Calculated properties

rhombohedral NbKO3 in R3m; DFT-HSE06; calculated smallest direct gap: 4.536 eV
SnTi2BaO6 in P4/mmm; DFT-r2SCAN (remark: doubtful); mean electron effective mass: 0.67 m_e
cubic TiSrO3 in Pm-3m, (111) biaxial strain, ε = +2%; PET-MAD-S 1.6 (machine-learned potential); energy relative to the unstrained cell: 10.50 meV/atom; mean in-plane stress, positive in tension: 6.880 GPa
HgBa2B2O6 in R-3m; DFT-PBE; mean electron effective mass: 0.39 m_e
NbAl2 in I4/mmm, at 6 GPa; DFT-PBE; lowest optical phonon at the zone centre (negative if imaginary): 231.3 cm⁻¹
Mo3W2NbC6 in P3m1, [11-20] axis strained uniaxially by +4.5%; DFT-PBEsol; calculated band gap: 0.00 eV
CdMg4O5 in I-4m2; B3LYP; calculated smallest direct gap: 3.766 eV
MoW2O9 in Cmmm, uniaxial [001] strain of +3%, laterally clamped; DFT-PBE; calculated band gap: 0.27 eV
Ga2BAs3 in Imm2, (010) biaxial strain, ε = -2%; DFT-PBE; volume: 19.6 Å³/atom
PtHfS4 in P2/m; PET-OMAD-S+D3(BJ) (machine-learned potential); shear modulus (Hill average): 29.86 GPa; Young's modulus (Hill average): 75.03 GPa
cubic PbHfO3 in Pm-3m; DFT-PBE; volume: 14.4 Å³/atom; vs experiment: PbHfO3 (Pbam): volume 14.12 Å³/atom (diffraction)
MoFeCo3Cu3 in P-4m2; DFT (LDA); density of states within about 0.2 eV of the Fermi level: 1.009 states/eV per atom; spin polarisation near the Fermi level: -39.24 %; largest spin moment on one atom: 2.660 μB
Al5Ti3 in Pmmm, (010) biaxial strain, ε = +3%; EAM (force field); energy relative to the unstrained cell: 5.579 meV/atom; mean in-plane stress, positive in tension: 1.477 GPa
zinc-blende GaAs, (001) biaxial strain, ε = +0.75%; PET-OMat-S (machine-learned potential); energy relative to the unstrained cell: 0.760 meV/atom; mean in-plane stress, positive in tension: 0.709 GPa
HgZn3Te4 in Cm; Stillinger-Weber (force field); bulk modulus: 53 GPa
Zn3Mn in P4/mmm, (001) biaxial strain, ε = -0.8%; DFT-PBE; strain normal to the (001) plane: 0.794 %
ZrPtSe2Te2, sheet; DFT-PBEsol; formation energy: -0.70 eV/atom
WMoIrAg in Pmm2; PET-OMat-S (machine-learned potential); volume: 15.6 Å³/atom
Al2Ga3InN6 in Cm; HSE06@PBE; calculated band gap: 3.25 eV
ordered In0.25Sc0.5Al0.25N in P-4m2, (001) biaxial strain, ε = -0.75%; DFT-r2SCAN; calculated smallest direct gap: 2.159 eV
Mg3SeTe2 in P-3m1; HSE06@PBE; calculated band gap: 1.14 eV
Hf2Ge3O10 in C2/m; DFT-PBEsol; volume: 10.7 Å³/atom
ordered Hf0.5Ti0.5NbO4 in Pm; AM05; density of states within about 0.4 eV of the Fermi level: 0.448 states/eV per atom
PdNi2 in P63/mmc, at 2.5 GPa; DFT-PBEsol; volume: 12.0 Å³/atom